- MgCdSn2O6 in R3, neutral Cu interstitial, 40-atom cell: revTPSS computed largest gap near E_F 0.535 eV, computed energy gap between occupied and unoccupied states 0.000 eV
- LaBi₂O₄Cl in P4/mmm, neutral interstitial chlorine, 32-atom simulation cell: LAK computed largest gap near E_F 1.482 eV, computed energy gap between occupied and unoccupied states 0.000 eV [observed: undoped LaBi2O4Cl (P21/c): band gap 2.79 eV (powder, optical absorption edge)]
- CuGaSiO4 in Cc, Mn substituting for Cu, 1 in 6: r2SCAN+rVV10 (remark: doubtful: the moment doesn't fit the electron count, so bands are partly filled on this k-mesh) computed largest gap near E_F 0.688 eV, computed energy gap between occupied and unoccupied states 0.000 eV
- γ-trisilicon tetranitride: WC computed largest gap near E_F 3.300 eV, computed energy gap between occupied and unoccupied states 3.300 eV [observed: band gap 4.8 eV (cubic spinel, powder, soft X-ray absorption and emission spectroscopy)]
- Sn4S7Se in Cm: HSE06 computed largest gap near E_F 1.743 eV, computed energy gap between occupied and unoccupied states 1.743 eV
- cubic barium metastannate: PBE+D3(BJ) computed largest gap near E_F 0.718 eV, computed energy gap between occupied and unoccupied states 0.718 eV [observed: band gap 3.0 eV]
- ordered GaP₀.₇₅As₀.₂₅ in P-4m2, neutral gallium antisite on the phosphorus site (site 2 of 2), 32-atom simulation cell: PBE computed largest gap near E_F 0.522 eV, computed energy gap between occupied and unoccupied states 0.000 eV [observed: GaP0.75As0.25 (alloy, F-43m): band gap 2.12 eV (300 K, indirect, single-crystal epitaxial film, optical measurement)]
- ordered BaZr₀.₅Ti₀.₅O₃ in Fm-3m, substitutional hafnium on the zirconium site, substituted fraction x = 1/4: HSE06 computed largest gap near E_F 3.935 eV, computed energy gap between occupied and unoccupied states 3.935 eV [observed: undoped BaZr0.5Ti0.5O3 (alloy, Pm-3m): band gap 3.3 eV (diffuse reflectance)]
- Sc5InN6 in P2/m: PBEsol computed largest gap near E_F 0.453 eV, computed energy gap between occupied and unoccupied states 0.453 eV
- CsLuS₂ in P6₃/mmc, neutral sulfur-site vacancy, 32-atom simulation cell: HSE06 computed largest gap near E_F 1.492 eV, computed energy gap between occupied and unoccupied states 0.000 eV
- oxovanadium(V) phosphate in C2/m, neutral vanadium-site vacancy, 28-atom simulation cell: SCAN computed largest gap near E_F 1.618 eV, computed energy gap between occupied and unoccupied states 0.257 eV
- ordered W₀.₂₅Mo₀.₇₅S₀.₇₅Te₁.₂₅ in Cm: HSE06@PBE computed largest gap near E_F 0.911 eV, computed energy gap between occupied and unoccupied states 0.911 eV
- ScAgO₂ in P6₃/mmc, substitutional magnesium on the silver site, 12.5% Mg-doped: HSE06 computed largest gap near E_F 2.571 eV, computed energy gap between occupied and unoccupied states 0.081 eV [observed: undoped ScAgO2 (R-3m): optical gap 3.8 eV (powder, diffuse reflectance)]
- WZ aluminium arsenide: LDA computed largest gap near E_F 1.634 eV, computed energy gap between occupied and unoccupied states 1.634 eV [observed: AlAs (cubic, F-43m): band gap 2.16 eV (indirect)]
- InF3 in R-3c: PBE+D3(BJ) computed largest gap near E_F 4.001 eV, computed energy gap between occupied and unoccupied states 4.001 eV [observed: band gap 8.2 eV]
- ordered Sn₀.₅Ge₁.₅SiN₄ in Pm, neutral nitrogen-site vacancy (site 1 of 8), 28-atom simulation cell: BLYP+D3 computed largest gap near E_F 0.796 eV, computed energy gap between occupied and unoccupied states 0.000 eV
- arsenic anhydride in Fdd2, neutral oxygen-site vacancy (site 3 of 3), 28-atom simulation cell: PBE0@PBE computed largest gap near E_F 3.499 eV, computed energy gap between occupied and unoccupied states 3.499 eV
- GeP, sheet: HSE06+D3(BJ) computed largest gap near E_F 2.441 eV, computed energy gap between occupied and unoccupied states 2.441 eV
- ordered Mg₀.₂₅Zn₀.₇₅O in P3m1, neutral magnesium-site vacancy, 32-atom simulation cell: r2SCAN (remark: doubtful: the moment doesn't fit the electron count, so bands are partly filled on this k-mesh) computed largest gap near E_F 1.771 eV, computed energy gap between occupied and unoccupied states 0.000 eV [observed: Mg0.25Zn0.75O (alloy, wurtzite, P63mc): band gap 3.8 eV (film, 300 K, optical absorption)]
- ZrSnS₃Se in P3m1, neutral sulfur-site vacancy (site 2 of 3), 24-atom simulation cell: LDA computed largest gap near E_F 0.382 eV, computed energy gap between occupied and unoccupied states 0.382 eV
- tetragonal TlInTe2 in I4/mcm, Hg substituting for Tl, 1 in 8: PBE computed largest gap near E_F 0.322 eV, computed energy gap between occupied and unoccupied states 0.000 eV [observed: undoped TlInTe2 (I4/mcm): band gap 0.86 eV (indirect)]
- YScIn₂N₄ in Pmmm, substitutional magnesium on the yttrium site, substituted fraction x = 1/4: PBEsol computed largest gap near E_F 0.216 eV, computed energy gap between occupied and unoccupied states 0.000 eV
- ordered Mg₀.₅Zn₀.₅O in P-6m2, substitutional nitrogen on the oxygen site (next to 3 Mg and 2 Zn), 25% N-doped: HSE06 computed largest gap near E_F 2.082 eV, computed energy gap between occupied and unoccupied states 0.000 eV, net spin magnetization integrated over the cell 0.999 μB, maximum atom-resolved spin moment 0.544 μB [observed: Mg0.5Zn0.5O (alloy): band gap 4.5 eV (film, metastable solid solution)]
- Ag₂Nb₂N₃F₃ in C2, substitutional cobalt on the silver site (next to 3 F and 2 N), 12.5% Co-doped: r2SCANh (remark: doubtful) computed largest gap near E_F 0.837 eV
- beta-lithium orthophosphate: revPBE+D3(BJ) computed largest gap near E_F 6.152 eV, computed energy gap between occupied and unoccupied states 6.152 eV [observed: Li3PO4 (γ, Pnma): band gap 8.0 eV (single crystal)]
- In2SeS in P-6m2, neutral S interstitial, 32-atom cell: HSE06@PBE computed largest gap near E_F 1.249 eV, computed energy gap between occupied and unoccupied states 1.249 eV
- ordered W₀.₅Mo₀.₅S₀.₅Se₁.₅ in P3m1: LDA computed largest gap near E_F 0.569 eV, computed energy gap between occupied and unoccupied states 0.569 eV
- ordered Mg₀.₈Zn₀.₂O in R-3m, substitutional chlorine on the oxygen site (site 3 of 3), substituted fraction x = 1/20: HSEsol computed largest gap near E_F 3.598 eV, computed energy gap between occupied and unoccupied states 0.000 eV
- vacancy-ordered double perovskite cesium chlorostannate in Fm-3m, substitutional barium on the cesium site, 12.5% Ba-doped: r2SCAN computed largest gap near E_F 2.870 eV, computed energy gap between occupied and unoccupied states 0.000 eV [observed: undoped Cs2SnCl6 (vacancy-ordered double perovskite, Fm-3m): band gap 3.9 eV]
- ordered Ga₀.₅Al₀.₅As₀.₈₇₅Sb₀.₁₂₅ in Pm, substitutional zinc on the aluminum site (site 3 of 4), substituted fraction x = 1/8: PBEsol computed largest gap near E_F 0.401 eV, computed energy gap between occupied and unoccupied states 0.000 eV
- SbFeO₃ in R3c, substitutional lead on the antimony site, substituted fraction x = 1/6: HSE06 computed largest gap near E_F 1.230 eV, computed energy gap between occupied and unoccupied states 0.000 eV
- ScAlN2 in P3m1: HSE06 computed largest gap near E_F 4.063 eV, computed energy gap between occupied and unoccupied states 4.063 eV